Computed values

Compound; Symmetry; Case; Theory; Result; experimental value
La₂Pt₄GeSi₃; P4̄m2; neutral Si vacancy (VSi) (5-fold site), 30-atom cell; r2SCAN meta-GGA; density of states within about 0.4 eV of the Fermi level 0.471 states/eV per atom; -
Ba₂InGa₇; P4̄m2; -; AM05; density of states within about 0.4 eV of the Fermi level 0.287 states/eV per atom; -
Cr23C6-type Co₂₀Al₃B₆; -; -; OFR2; "density of states within about 0.4 eV of the Fermi level 0.963 states/eV per atom; spin polarisation near the Fermi level -43.26 %; largest spin moment on one atom 1.221 μB"; ordered moment = 0.6 μB (for Co, thermomagnetic measurement)
Ba₂Zr₆O₁₃; C2/m; neutral Li interstitial (Liᵢ), 42-atom cell; SOGGA; density of states within about 0.4 eV of the Fermi level 0.243 states/eV per atom; -
L12 Ni₃Ge; Pm3̄m; Sc substituting for Ni (ScNi), 1 in 24; r²SCAN+rVV10; density of states within about 0.4 eV of the Fermi level 0.572 states/eV per atom; -
pyrite iridium(IV) oxide; -; -; HSEsol; density of states within about 0.4 eV of the Fermi level 0.516 states/eV per atom; -
Li₂CaZrAs₄; P4mm; neutral As-on-Li antisite (AsLi), 32-atom cell; DFT (PBEsol); density of states within about 0.4 eV of the Fermi level 0.262 states/eV per atom; -
Ni₂Cu₂Al₃; R3m; Pd substituting for Ni (PdNi) (site 2 of 2), 25% Pd; r2SCAN meta-GGA; density of states within about 0.4 eV of the Fermi level 0.468 states/eV per atom; -
TiPd₅Si; P4/mmm; neutral Ti-on-Pd antisite (TiPd) (12-fold site), 28-atom cell; DFT (PBEsol); density of states within about 0.4 eV of the Fermi level 0.472 states/eV per atom; -
BaMg₆Ga₄; P6̄m2; neutral Mg vacancy (VMg) (11-fold site), 33-atom cell; SCAN+rVV10; density of states within about 0.4 eV of the Fermi level 0.338 states/eV per atom; -
L12 Fe3Ga; Pm-3m; Hg substituting for Ga, 25% Hg; r2SCAN meta-GGA; "density of states within about 0.4 eV of the Fermi level 0.588 states/eV per atom; spin polarisation near the Fermi level -51.22 %; net spin moment of the cell 30.14 μB; largest spin moment on one atom 2.673 μB"; -
Y₈GeAs₄S₃; R3̄m; neutral B interstitial (Bᵢ), 32-atom cell; HISS; density of states within about 0.4 eV of the Fermi level 0.188 states/eV per atom; -
Y3HfNi8; R3m; neutral Y vacancy (next to 3 Hf, 12 Ni and 1 Y), 36-atom cell; DFT (PBEsol); density of states within about 0.4 eV of the Fermi level 0.788 states/eV per atom; -
TiCu₃Ag₅; Imm2; -; HSEsol; "density of states within about 0.4 eV of the Fermi level 0.372 states/eV per atom; spin polarisation near the Fermi level 22.22 %; largest spin moment on one atom 1.282 μB"; -
L12 PtCu₃; -; Zr substituting for Cu (ZrCu), 1 in 24; HISS; density of states within about 0.4 eV of the Fermi level 0.185 states/eV per atom; -
SrCuCrAs₂; I4̄m2; Zr substituting for Sr (ZrSr), 1 in 5; r2SCAN meta-GGA; "density of states within about 0.4 eV of the Fermi level 0.356 states/eV per atom; spin polarisation near the Fermi level 82.48 %; net spin moment of the cell 17 μB; largest spin moment on one atom 3.500 μB"; -